First-principles data

cubic NaTaO3 (space group Pm-3m), +3% shear strain between [110] and [001] by DFT-LDA (remark: doubtful) => hole effective mass (harmonic mean over directions) 1.579 mₑ
HfSiO4 (space group Cmmm), at 3 GPa by r2SCAN meta-GGA => hole effective mass (harmonic mean over directions) 1.640 mₑ
marshite (cuprous iodide), under biaxial strain of +2% in the (111) plane, other dimensions fixed by rSCAN => hole effective mass (harmonic mean over directions) 0.589 mₑ [observed: unstrained CuI (γ, F-43m): hole mass 1.4 m_e]
rocksalt silver(I) chloride by GFN1-xTB (tight binding) (remark: doubtful) => hole effective mass (harmonic mean over directions) 0.945 mₑ
hexagonal Li₆PAs (space group P6̄m2), under biaxial strain of +1.5% in the (101̄0) plane by DFT (PBE) => hole effective mass (harmonic mean over directions) 0.483 mₑ, E_strain 1.964 meV per atom, half-trace of the in-plane stress tensor (compression negative) 1.337 GPa
Ge2Y2Te5 (space group P-3m1), -1% uniaxial strain along [1-100] by rev-vdW-DF2 => hole effective mass (harmonic mean over directions) 0.392 mₑ, E_strain 0.580 meV per atom, uniaxial stress σ (positive in tension) -0.593 GPa
TiSi2C3 (space group I-4m2) by DFT-LDA => hole effective mass (harmonic mean over directions) 0.718 mₑ, isotropic shear modulus μ (Hill approximation) 83.72 GPa, Young's modulus (Voigt–Reuss–Hill average) 221.6 GPa, elastic modulus C11 422.1 GPa, elastic modulus C12 54.55 GPa
Pb2SnHfO6 (space group P4/mmm), on the lattice of Pb2SnTiO6 by DFT (PBE) (remark: doubtful) => hole effective mass (harmonic mean over directions) 0.491 mₑ
HfSSe, sheet by DFT (PBEsol) => hole effective mass (harmonic mean over directions) 0.195 mₑ
cubic Na₃AgO (space group Pm3̄m) by DFT (PBEsol) => hole effective mass (harmonic mean over directions) 0.299 mₑ, isotropic shear modulus μ (Hill approximation) 19.44 GPa, Young's modulus (Voigt–Reuss–Hill average) 48.21 GPa, elastic modulus C11 60.81 GPa, elastic modulus C12 15.94 GPa
KCO2 (space group C2/m) by DFT (PBEsol) (remark: doubtful) => hole effective mass (harmonic mean over directions) 4.085 mₑ
hexagonal BiNbC₂ (space group P6₃mc) by r²SCAN+D3(BJ) => hole effective mass (harmonic mean over directions) 0.438 mₑ
CaMnO3 (space group R-3) by DFT (PBEsol) => hole effective mass (harmonic mean over directions) 3.573 mₑ, largest single-site spin moment (m_max) 2.623 μB [observed: CaMnO3 (perovskite, Pnma): ordered moment 2.7 μB (for Mn, 97% of Mn as Mn4+)]
TiSiO4 (space group C2), +1% biaxial strain in the (010) plane by WC (remark: doubtful) => hole effective mass (harmonic mean over directions) 1.957 mₑ
hexagonal PbHgSSe (space group P6₃mc) by rev-vdW-DF2 => hole effective mass (harmonic mean over directions) 1.525 mₑ
tetragonal La₂BiAlO₆ (space group I4/m) by BLYP => hole effective mass (harmonic mean over directions) 3.086 mₑ
PbHgTe2 (space group P3m1) by DFT (PBE) => hole effective mass (harmonic mean over directions) 0.479 mₑ
tetragonal Ba₄ZrTiSn₂O₁₂ (space group I4/mmm), under biaxial strain of +2% in the (100) plane by revPBE (remark: doubtful) => hole effective mass (harmonic mean over directions) 1.372 mₑ
Cd3Zn3S5Se (space group Cm), +0.5% biaxial strain in the (001) plane by optB88-vdW => hole effective mass (harmonic mean over directions) 0.361 mₑ
R-phase BFO, under biaxial strain of +0.75% in the (0001) plane by DFT (PBEsol) => hole effective mass (harmonic mean over directions) 3.319 mₑ, largest single-site spin moment (m_max) 3.621 μB, E_strain 1.137 meV per atom, half-trace of the in-plane stress tensor (compression negative) 2.272 GPa [observed: unstrained BiFeO3 (rhombohedrally distorted perovskite, R3c): ordered moment 4.11 μB (single crystal, for Fe)]
monoclinic Ge₂SSe (space group P2₁/m), under biaxial strain of +3.6% in the (001) plane by PW91 (remark: doubtful) => hole effective mass (harmonic mean over directions) 0.587 mₑ
cubic GaAl₃N₄ (space group P4̄3m), +5.4% shear, axes [001] and [110] by DFT (PBEsol) => hole effective mass (harmonic mean over directions) 0.663 mₑ, E_strain 16.69 meV per atom, shearing stress (τ) 9.253 GPa
tetragonal PbSrTi₂O₆ (space group P4/mmm), pressure: 20 GPa by r2SCAN meta-GGA => hole effective mass (harmonic mean over directions) 0.473 mₑ
SnO2, sheet, +2% uniaxial strain in its plane, at right angles to a shortest lattice vector by DFT (PBEsol) (remark: doubtful) => hole effective mass (harmonic mean over directions) 3.574 mₑ